{"formula": "Ag₈Cd₁₆Al₇SbS₃₂", "sg": "I4̄2m", "xc": "HSEsol", "formation energy per atom [eV atom⁻¹]": -0.77}
{"formula": "Zn2SnO4", "sg": "P4122", "xc": "DFT-HSE06", "formation energy per atom [eV atom⁻¹]": -1.60}
{"formula": "Ge₂As₂Se₅", "sg": "P3̄m1", "xc": "r2SCAN+rVV10", "formation energy per atom [eV atom⁻¹]": -0.13}
{"formula": "Y₈Si₂₄O", "sg": "Pm", "case": "spin-restricted", "xc": "DFT-r2SCAN", "formation energy per atom [eV atom⁻¹]": -0.42}
{"formula": "Ag₈PbCd₃Si₄Te₈Se₈", "sg": "C2", "xc": "r2SCAN+rVV10", "formation energy per atom [eV atom⁻¹]": -0.27}
{"formula": "GaRuO₄", "sg": "P2₁/c", "xc": "DFT-r2SCAN", "formation energy per atom [eV atom⁻¹]": -1.46}
{"formula": "TlGaTe₂", "sg": "I4/mcm", "xc": "r2SCANh", "formation energy per atom [eV atom⁻¹]": -0.49}
{"formula": "B1 ThSe", "xc": "DFT-r2SCAN", "formation energy per atom [eV atom⁻¹]": -1.72}
{"formula": "ordered Mg₀.₈Zn₀.₂Se", "sg": "P2₁", "xc": "r2SCAN+rVV10", "formation energy per atom [eV atom⁻¹]": -1.32}
{"formula": "NdBO₃", "sg": "Pnma", "xc": "DFT-r2SCAN", "formation energy per atom [eV atom⁻¹]": -3.29}
{"formula": "BiScS₃", "sg": "P2₁/m", "xc": "r2SCAN+rVV10", "formation energy per atom [eV atom⁻¹]": -1.28}
{"formula": "ordered CuGaTe₁.₅Se₀.₅", "sg": "C2", "xc": "r2SCAN+rVV10", "formation energy per atom [eV atom⁻¹]": -0.37}
{"formula": "ZrNbGa", "sg": "P6₃/mmc", "xc": "DFT-r2SCAN", "formation energy per atom [eV atom⁻¹]": -0.45}
{"formula": "YbAgAl₂", "sg": "R3̄m", "xc": "DFT-r2SCAN", "formation energy per atom [eV atom⁻¹]": -0.39}
{"formula": "CdIn₃AsTe₄", "sg": "P1", "xc": "r2SCAN+rVV10", "formation energy per atom [eV atom⁻¹]": -0.44}
{"formula": "uvarovite garnet Ca₃Cr₂Si₃O₁₂", "xc": "r2SCAN+U", "formation energy per atom [eV atom⁻¹]": -3.15, "measured": "formation enthalpy -6034.6 kJ/mol (uvarovite, 298 K)"}
{"formula": "Pd₄Au₃", "sg": "R3̄m", "xc": "DFT-r2SCAN", "formation energy per atom [eV atom⁻¹]": -0.01}
{"formula": "BaCaCdSe₃", "sg": "Cmcm", "xc": "DFT-HSE06", "formation energy per atom [eV atom⁻¹]": -1.71}
{"formula": "Cu₂ZnSnS₄", "sg": "I4̄", "xc": "DFT-r2SCAN", "formation energy per atom [eV atom⁻¹]": -0.57, "measured": "formation enthalpy -467.6 kJ/mol"}
{"formula": "Ba(SeCN)₂", "sg": "C2/c", "xc": "DFT-HSE06", "formation energy per atom [eV atom⁻¹]": -0.37}
{"formula": "Ag₂Zn(CO₃)₂", "sg": "R3̄", "xc": "DFT-r2SCAN", "formation energy per atom [eV atom⁻¹]": -1.14}
{"formula": "ordered Hf₀.₇₅Zr₀.₂₅N", "sg": "P6₃/mmc", "xc": "DFT-PBEsol", "formation energy per atom [eV atom⁻¹]": -1.90}
{"formula": "Na₂ZnSe₂", "sg": "Ibam", "xc": "DFT-r2SCAN", "formation energy per atom [eV atom⁻¹]": -1.11}
{"formula": "ScNi₂Ge", "sg": "Fm3̄m", "xc": "DFT-r2SCAN", "formation energy per atom [eV atom⁻¹]": -0.54}